| Compound | Space group | System | observed | Method | Remark | Result |
|---|---|---|---|---|---|---|
| PdNi | C2/m | - | - | DFT (PBEsol) | - | net magnetic moment μ 0.52 Bohr magnetons per atom |
| Mg3H2Cl4 | I4/mmm | neutral Mg vacancy (6-fold site), 36-atom supercell | - | DFT (PBEsol) | - | calculated widest DOS gap near the Fermi level E_F 1.840 eV; calculated HOMO-LUMO gap 1.634 eV |
| Ga2AlP3 | P3m1 | (11-20) face, slab thickness = 7.7 Å | - | PBE+D3 | - | surface energy σ 0.97 J/m^2 |
| GeSiCSn | Pmn21 | neutral Sn vacancy, 32-atom cell | - | DFT-LDA | - | net spin magnetic moment per cell 0.000 μB; maximum spin magnetic moment on a single atom 0.000 μB |
| NbWS4 | C2/m | two-dimensional structure, number of layers: 2 | - | PBE+D3(BJ) | - | D(E) averaged from about 0.2 eV below to about 0.2 eV above E_F 0.457 states/eV per atom |
| GaTeCl | Pnnm | two-dimensional structure, 1L nanosheet | - | PET-OMat-S+D3(BJ) (machine-learned potential) | - | energy of cleavage 0.25 J/m^2 |
| CuSn3O4 | P4mm | Bi substituting for Cu, 1 in 4 | - | rev-vdW-DF2 | - | cell parameter a 3.861 Å; lattice constant c 9.452 Å; mean dopant–neighbour distance over the 4 closest atoms 2.238 Å; volume change per atom 5.637 % |
| MoCoSi | F-43m | (110) face, slab thickness = 9.8 Å | - | DFT (PBEsol) | doubtful | D(E) averaged from about 0.2 eV below to about 0.2 eV above E_F 0.625 states/eV per atom |
| In4Ga3AlN8 | P-4 | neutral Ga vacancy (site 2 of 2), 32-atom cell | - | r2SCAN meta-GGA | - | net spin magnetic moment per cell 1.074 μB; maximum spin magnetic moment on a single atom 0.243 μB |
| NiCuSi | F-43m | (110) face, slab thickness = 9.5 Å | - | r2SCAN meta-GGA | - | work function φ 4.74 eV |
| diamond (carbon) | - | (110) face, d_slab = 3.8 Å, hydrogen termination | bulk C (diamond, Fd-3m): band gap = 5.5 eV (bulk) | DFT-LDA | - | calculated band gap 3.52 eV |
| C40 vanadium disilicide | - | (0001) face, slab thickness = 8.4 Å | - | BLYP | - | net magnetic moment μ 0.23 Bohr magnetons per atom |
| CaMg3F8 | Pm-3m | - | - | DFT-LDA | - | calculated band gap 6.25 eV |
| Cu3Au-type Ag3Au | - | - | - | WC | - | heat of formation -0.05 eV atom⁻¹ |
| trititanium pentoxide | Cmcm | (001) face, slab thickness = 9.9 Å | - | r2SCAN meta-GGA | - | D(E) averaged from about 0.2 eV below to about 0.2 eV above E_F 0.341 states/eV per atom; degree of spin polarisation around E_F 8.48 %; maximum spin magnetic moment on a single atom 0.449 μB |
| HfZrTi2O8 | Cmm2 | Bi substituting for Hf, 1 in 4 | - | PBEsol+U | - | net spin magnetic moment per cell 0.998 μB; maximum spin magnetic moment on a single atom 0.174 μB |
| trigonal tellurium | P3_221 | (0001) face, slab thickness = 15.9 Å | Te (A8, P3121): work function = 4.73 eV (thermionic) | HSE06 hybrid DFT | - | work function φ 4.63 eV |
| zirconium silicon sulfide | P4/nmm | (100) face, slab thickness = 5.3 Å | - | PET-OMAD-S (machine-learned potential) | - | surface energy σ 1.87 J/m^2 |
| NaCaHSiO4 | P2_1 | Li on the Na site, 1 in every 4 substituted | - | HSE06@PBE | - | calculated widest DOS gap near the Fermi level E_F 6.444 eV; calculated HOMO-LUMO gap 6.444 eV |
| HfTiC | R3m | - | - | DFT-LDA | - | D(E) averaged from about 0.2 eV below to about 0.2 eV above E_F 0.564 states/eV per atom; average electron speed at the Fermi level 3.291 10⁵ m/s |
| Ta2BP | - | slab cut parallel to the (11-20) plane, ~8 Å thick, indexed on the ordered crystal's axes | - | DFT (PBEsol) | - | work function φ 4.48 eV |
| CsRbO2 | Imm2 | (100) face, slab thickness = 6.3 Å | - | r2SCAN meta-GGA | - | surface energy σ 0.45 J/m^2 |
| TaWMo2N4 | P3m1 | - | - | DFT (PBEsol) | - | D(E) averaged from about 0.4 eV below to about 0.4 eV above E_F 0.675 states/eV per atom |
| wurtzite gallium(III) nitride | P6_3mc | (10-10) face, slab thickness = 8.4 Å | electron affinity = 4.06 eV ((10-10) face, scanning tunnelling spectroscopy in vacuum) | HSE06@PBE | - | electron affinity χ 3.88 eV |